Q: What does r²SCAN+rVV10 give for stannite CdCu₂Se₄Sn?
A: The cell volume per atom is 24.2 Å³ per atom.
In the lab, CdCu2Se4Sn (I-42m) shows a volume of 24.26 Å³/atom (diffraction).

Task: estimate the r²SCAN result for orthorhombic Te₂Th in Pnma.
Answer: magnetization M 0.00 μ_B/atom

Q: What does r²SCAN give for rhombohedral La₄Ni₃O₁₂ in R-3?
A: The cell volume per atom is 11.6 Å³ per atom.

Task: estimate the r²SCAN result for monoclinic N₆Sr₃U₂ in C2/m.
Answer: mass per unit volume 7.17 g cm⁻³, E_hull (compound itself excluded from the hull) 123 meV atom⁻¹ and cohesive energy E_c 5.33 eV/atom

Task: estimate the r²SCAN result for cubic HfO₂ in Pa-3.
Answer: cell volume per atom 11.4 Å³ per atom
In the lab, HfO2 (P21/c) shows a volume of 11.53 Å³/atom (diffraction).

Q: What does r²SCAN give for Li2LaCoH8 in P-3m1?
A: The magnetization M is 0.00 μ_B/atom.

Q: What does r²SCAN give for Sc2Nb5C5 in P-1?
A: The calculated band gap is 0.00 eV.

Task: estimate the HSE result for monoclinic Cu₁₂Ge₅PoSe₂₄Zn₆ in C2.
Answer: cell volume per atom 22.6 Å³ per atom

Task: estimate the r²SCAN result for hexagonal Fe₃Si in P6₃/mmc.
Answer: formation energy from the elements -0.16 eV/atom
Experiment gives Fe3Si (Fm-3m) a formation enthalpy of -93.72 kJ/mol.

Q: What does r²SCAN+rVV10 give for trigonal GePt₅ in P-3m1?
A: The formation energy from the elements is -0.15 eV/atom.

Q: What does r²SCAN give for monoclinic Ge₂IrNi in C2/m?
A: The compression modulus is 174 GPa.

Q: What does r²SCAN give for monoclinic BaFe₇InS₃₂Sc₁₅ in Cm?
A: The largest atom-resolved magnetic moment is 3.36 Bohr magnetons, the μ_0M is 0.04 T and the lowest energy among non-FM spin configurations, referenced to FM is -12 meV per magnetic atom.

Q: What does r²SCAN give for tetragonal O₁₂P₄W in I-4?
A: The compression modulus is 67 GPa.

Task: estimate the r²SCAN+rVV10 result for orthorhombic Cd₅Hg₄S₅Se₄ in C222.
Answer: compression modulus 58 GPa

Q: What does r²SCAN give for the (101) surface of orthorhombic S₄Tb₂Zn in Pnma (a different cut)?
A: The surface energy is 0.88 J/m^2.

Task: estimate the GGA-PBEsol result for orthorhombic AgRhSiY in Cmcm.
Answer: magnetization M 0.00 μ_B/atom

Q: What does GGA-PBEsol give for triclinic AuO₃₂Sr₁₆Zr₇ in P-1 (remark: the magnetic order is undecided)?
A: The magnetization M is 0.02 μ_B/atom.

Task: estimate the r²SCAN+rVV10 result for Li5Ta24Se49 in Cm.
Answer: magnetization M 0.00 μ_B/atom

Task: estimate the a hybrid's calculation of manganese's light (HSE06 ΔSCF on r²SCAN+U's structure, scaled to measurement) result for monoclinic CaInLaO₆Sn in Pc.
Answer: Mn²⁺ emission energy 1.95 eV

Q: What does r²SCAN give for NaYSiO4 in Pnma?
A: The compression modulus is 104 GPa.

Q: What does r²SCAN give for orthorhombic GeHfSi in Cmcm?
A: The G is 88 GPa and the Young modulus is 216 GPa.

Q: What does r²SCAN+rVV10 give for orthorhombic BeP₂Si in Pna2₁?
A: The cell volume per atom is 16.6 Å³ per atom.

Task: estimate the r²SCAN result for trigonal MgNTi₂ in P-3m1 (remark: the magnetic order is undecided).
Answer: largest atom-resolved magnetic moment 0.18 Bohr magnetons, μ_0M 0.02 T, abs(P(E_F)) 6 % and lowest energy among non-FM spin configurations, referenced to FM 2 meV per magnetic atom

Task: estimate the r²SCAN result for monoclinic Pt₃W in C2/m.
Answer: magnetization M 0.00 μ_B/atom